Calculated properties

r2SCAN predicts that C3GeSi3Sn5 in Cm (+2% biaxial strain in the (010) plane, other dimensions held) (remark: without LO-TO splitting) has a highest zone-center phonon of 543 cm⁻¹.
r2SCAN gives AlIn2N3 in P-3m1 (at 9 GPa) (remark: without LO-TO splitting) a highest zone-center phonon of 665 cm⁻¹.
HSE06 predicts that 4H-Ag in P63/mmc (-1% biaxial strain in the (0001) plane) (remark: without LO-TO splitting) has a highest zone-center phonon of 150 cm⁻¹.
r2SCAN predicts that AlAs2Ga5N4 in P3m1 (remark: without LO-TO splitting) has a highest zone-center phonon of 851 cm⁻¹.
PBEsol gives SnTe8V4 in F-43m (remark: without LO-TO splitting) a highest zone-center phonon of 289 cm⁻¹.
PET-MAD-S 1.6 (machine-learned potential) predicts that ILi4N in R-3m (remark: without LO-TO splitting) has a highest zone-center phonon of 660 cm⁻¹.
r2SCAN predicts that Ag2CuSiTe4 in I-42m (+3% uniaxial strain along [001]) (remark: without LO-TO splitting) has a highest zone-center phonon of 320 cm⁻¹.
PET-OMat-S (machine-learned potential) predicts that InPSn in F-43m (remark: without LO-TO splitting) has a highest zone-center phonon of 95 cm⁻¹.
HSE06 predicts that Na4P2Ra in R-3m (remark: without LO-TO splitting) has a highest zone-center phonon of 240 cm⁻¹.
PBEsol predicts that Ti3CN2 in Cm (remark: without LO-TO splitting) has a highest zone-center phonon of 614 cm⁻¹.
PBEsol predicts that HfMnAu4 in C2/m (+4.5% shear strain between [010] and [100]) (remark: without LO-TO splitting) has a highest zone-center phonon of 200 cm⁻¹.
HSE12s gives HgSiSr in P6_3/mmc (remark: without LO-TO splitting) a highest zone-center phonon of 262 cm⁻¹.
HSE06 predicts that IrSi2 in Pnnm (remark: without LO-TO splitting) has a highest zone-center phonon of 482 cm⁻¹.
PET-OMAD-S (machine-learned potential) gives AsPPbZn in R3m (remark: without LO-TO splitting) a highest zone-center phonon of 290 cm⁻¹.
PET-OMAD-S (machine-learned potential) gives ordered MgSe0.25Te0.75 in Cmmm (remark: without LO-TO splitting) a highest zone-center phonon of 292 cm⁻¹.
PET-OMat-S (machine-learned potential) gives Au2Nb3 in I4/mmm (-1.5% uniaxial strain along [100]) (remark: without LO-TO splitting) a highest zone-center phonon of 232 cm⁻¹.
MACE-MPA-0 (machine-learned potential) gives AlAs7In3Ti3 in R3m (remark: without LO-TO splitting) a highest zone-center phonon of 302 cm⁻¹.
r2SCAN gives Ca3F8Mg in Immm (remark: without LO-TO splitting) a highest zone-center phonon of 473 cm⁻¹.
HSE06 gives CuHf2Ru in Fm-3m (+1.6% uniaxial strain along [110], other dimensions held) (remark: without LO-TO splitting) a highest zone-center phonon of 160 cm⁻¹.
PBEsol gives InRu2Y3 in P4/mmm (+1% biaxial strain in the (110) plane) (remark: without LO-TO splitting) a highest zone-center phonon of 215 cm⁻¹.
CHGNet 0.3.0 (machine-learned potential) predicts that orthorhombic BCr (+2.25% shear strain between [001] and [010]) (remark: without LO-TO splitting) has a highest zone-center phonon of 525 cm⁻¹.
r2SCAN gives Hg4SSe2Te in Pmm2 (on the lattice of Cd4SSe2Te) (remark: without LO-TO splitting) a highest zone-center phonon of 228 cm⁻¹.
PBEsol predicts that Cd5Rb in P6/mmm (remark: without LO-TO splitting) has a highest zone-center phonon of 147 cm⁻¹.
r2SCAN gives O3Sr4 in P-43m (remark: without LO-TO splitting) a highest zone-center phonon of 359 cm⁻¹.
PBEsol gives AlIn3Mg2O8 in R-3m (on the lattice of Mg2AlGa3O8) (remark: without LO-TO splitting) a highest zone-center phonon of 771 cm⁻¹.
SevenNet-0 (machine-learned potential) gives ZrCuSiAs-type AsLaOZn in P4/nmm (remark: without LO-TO splitting) a highest zone-center phonon of 462 cm⁻¹.
PET-MAD-S 1.6 (machine-learned potential) predicts that Al2Ga2InP5 in I-4m2 (on the lattice of InGa2Al2As5) (remark: without LO-TO splitting) has a highest zone-center phonon of 412 cm⁻¹.
PBEsol predicts that BiO12Y6 in R-3 (remark: without LO-TO splitting) has a highest zone-center phonon of 613 cm⁻¹.
r2SCAN predicts that BeHgMgS3 in Imm2 (remark: without LO-TO splitting) has a highest zone-center phonon of 530 cm⁻¹.
PBEsol gives GeN4SiZn2 in I-42m (remark: without LO-TO splitting) a highest zone-center phonon of 782 cm⁻¹.
HSE06 predicts that tetragonal zircon BiO4V (-0.8% uniaxial strain along [100]) (remark: without LO-TO splitting) has a highest zone-center phonon of 907 cm⁻¹. In the lab, unstrained BiO4V (I41/amd) shows a highest zone-centre phonon of 858 cm⁻¹ (Raman).
r2SCAN gives Cu2P2Zr in P-3m1 (on the lattice of Cu2ZrAs2) (remark: without LO-TO splitting) a highest zone-center phonon of 298 cm⁻¹.